SrTi<sub>2</sub>ZrO<sub>6</sub> (P4/mmm, no. 123) by SevenNet-l3i5 (machine-learned potential) (remark: without LO-TO splitting) -> ω<sub>max</sub>(Γ) 780 cm⁻¹
NiSn (Pnma, no. 62) by DFT-PBEsol (remark: without LO-TO splitting) -> ω<sub>max</sub>(Γ) 221 cm⁻¹
GaAl2Sb3 (P3m1), at 4 GPa by PET-OMat-S (machine-learned potential) (remark: without LO-TO splitting) -> ω<sub>max</sub>(Γ) 342 cm⁻¹
ScAl<sub>2</sub>B<sub>5</sub>As<sub>8</sub> (Cm, no. 8) by PET-OMAD-S (machine-learned potential) (remark: without LO-TO splitting) -> ω<sub>max</sub>(Γ) 615 cm⁻¹
CaIrO3-type Ga<sub>2</sub>O<sub>3</sub> (Cmcm, no. 63) by DFT-PBEsol (remark: without LO-TO splitting) -> ω<sub>max</sub>(Γ) 630 cm⁻¹ [measured: Ga2O3 (monoclinic beta, C2/m): highest zone-centre phonon 766.7 cm⁻¹ (single crystal, 300 K, Raman scattering)]
Ga<sub>4</sub>Al<sub>2</sub>N<sub>3</sub>As<sub>3</sub> (P3m1, no. 156) by PET-MAD-S 1.6 (machine-learned potential) (remark: without LO-TO splitting) -> ω<sub>max</sub>(Γ) 753 cm⁻¹
Fe<sub>7</sub>Ni (Cmmm, no. 65) by EAM (force field) (remark: without LO-TO splitting) -> ω<sub>max</sub>(Γ) 313 cm⁻¹
Sn<sub>3</sub>S<sub>2</sub>Se (P-3m1, no. 164) by DFT-PBEsol (remark: without LO-TO splitting) -> ω<sub>max</sub>(Γ) 224 cm⁻¹
MgZnSn<sub>2</sub>O<sub>6</sub> (R3, no. 146) by MACE-MPA-0 (machine-learned potential) (remark: without LO-TO splitting) -> ω<sub>max</sub>(Γ) 596 cm⁻¹
NiRu (P4/mmm, no. 123), using the NiCu cell parameters by DFT (LDA) (remark: without LO-TO splitting) -> ω<sub>max</sub>(Γ) 332 cm⁻¹
In2BSb2As (Imm2) by PET-MAD-S 1.6 (machine-learned potential) (remark: without LO-TO splitting) -> ω<sub>max</sub>(Γ) 538 cm⁻¹
tetragonal LaOBiS<sub>2</sub>, +1.5% strain applied along the [110] axis by PET-MAD-S 1.6+D3(BJ) (machine-learned potential) (remark: without LO-TO splitting) -> ω<sub>max</sub>(Γ) 494 cm⁻¹
ordered CdS₀.₂₅Se₀.₂₅Te₀.₅ (#6), at 2 GPa by Stillinger-Weber (force field) (remark: without LO-TO splitting) -> ω<sub>max</sub>(Γ) 350 cm⁻¹
MgHf (R-3m, no. 166) by PET-OMat-S (machine-learned potential) (remark: without LO-TO splitting) -> ω<sub>max</sub>(Γ) 220 cm⁻¹
Lu<sub>2</sub>GaAlO<sub>6</sub> (R3, no. 146) by PBE+D3 (remark: without LO-TO splitting) -> ω<sub>max</sub>(Γ) 684 cm⁻¹
Sb<sub>3</sub>Ga<sub>4</sub>As<sub>7</sub> (R3m, no. 160) by PET-MAD-S 1.6 (machine-learned potential) (remark: doubtful: the cells may differ in a second way, such as a distortion that only some of them made, so their differences needn't come from the stated change; without LO-TO splitting) -> ω<sub>max</sub>(Γ) 267 cm⁻¹